Mg2EuAs2 (P-3m1) (-1.5% biaxial strain in the (0001) plane) was studied in r2SCAN, where its magnetic moment equals 1.40 μB per atom. MnB (Cmcm) was studied in LDA, where its magnetic moment equals 0.85 μB per atom. Measurements on MnB (Cmcm) find a saturation moment per atom of 0.77 μB (10 K, vibrating-sample magnetometry). MnIrMg4 (#97) was studied in AM05, where its magnetic moment equals 0.68 μB per atom. AlFeO4 (#14) was studied in r2SCAN (remark: not the ground state), where its magnetic moment equals 0.50 μB per atom. IrDySi3 (#107) was studied in PBEsol+U+SOC, where its magnetic moment equals 0.98 μB per atom. GdScO3 (gadolinium scandate) (#62) (+1% uniaxial strain along [100]) was studied in B1WC, where its magnetic moment equals 1.40 μB per atom. Within HSE06+D3(BJ), TiSTe (#187) (at 6 GPa) is found to have a magnetic moment of 0.07 μB per atom. VYOSe2 (#12) was studied in LDA, where its magnetic moment equals 0.40 μB per atom. ordered MnFeHf0.5Zr0.5Si2 (#21) (+1.8% shear strain between [010] and [001]) was studied in HSE06, where its magnetic moment equals 1.17 μB per atom. Within HSE06, NbV2ZrN4 (#123) (remark: not the ground state) is found to have a magnetic moment of 0.54 μB per atom. Within HSE06, Mn2RhB2 (Cmmm) (+4.5% shear strain between [010] and [001]) is found to have a magnetic moment of 1.57 μB per atom. ordered NbMoSe2.5Te1.5 (#156) was studied in LDA, where its magnetic moment equals 0.00 μB per atom. MoKCs2BrF5 (#107) (-1.5% biaxial strain in the (001) plane) was studied in r2SCAN, where its magnetic moment equals 0.30 μB per atom. MoV3S5Se3 (#156) (on the lattice of W3MoS5Se3) was studied in r2SCAN+D3(BJ), where its magnetic moment equals 0.24 μB per atom. Within HSE06, W3Ru2C2N3 (#187) is found to have a magnetic moment of 0.29 μB per atom. eta-manganese(II) nitride was studied in TM, where its magnetic moment equals 0.00 μB per atom. Within LDA, Sn2Co3Ge2 (#71) is found to have a magnetic moment of 0.08 μB per atom. Within r2SCAN, Ir2Ti2Eu (#139) is found to have a magnetic moment of 1.49 μB per atom. Within PBEsol, OsCaO4 (#88) is found to have a magnetic moment of 0.00 μB per atom. Within LDA, LaTiZnGe2 (I-4m2) is found to have a magnetic moment of 0.00 μB per atom. NiSr2O3 (#71) was studied in PBEsol, where its magnetic moment equals 0.03 μB per atom. Within HISS, Co3Fe2Mn (#123) (+2.4% biaxial strain in the (110) plane) is found to have a magnetic moment of 2.47 μB per atom. MnCaF6 (#166) (on the lattice of SrMnF6) was studied in LDA+U, where its magnetic moment equals 0.38 μB per atom. Within HSE06, PRhF6 (#148) is found to have a magnetic moment of 0.25 μB per atom. Within AM05, MnCN2 (P-6m2) is found to have a magnetic moment of 0.00 μB per atom. Mn2Ge (#194) (-1% biaxial strain in the (0001) plane) was studied in PBEsol, where its magnetic moment equals 1.31 μB per atom. Within r2SCAN, Sr2CoZnO2Se2 (P3m1) (-0.5% uniaxial strain along [11-20]) (remark: not the ground state) is found to have a magnetic moment of 0.38 μB per atom. Within r2SCAN, NiCrO3 (#148) is found to have a magnetic moment of 0.00 μB per atom. Within PBEsol, SnMnRb2S4 (#121) is found to have a magnetic moment of 0.00 μB per atom. Within HISS, Mn5Si (#155) is found to have a magnetic moment of 3.51 μB per atom. Within PBEsol+SOC, Ni5Fe (#10) is found to have a magnetic moment of 0.99 μB per atom. Hf3MoCN3 (Pm-3m) was studied in HSE06, where its magnetic moment equals 0.24 μB per atom.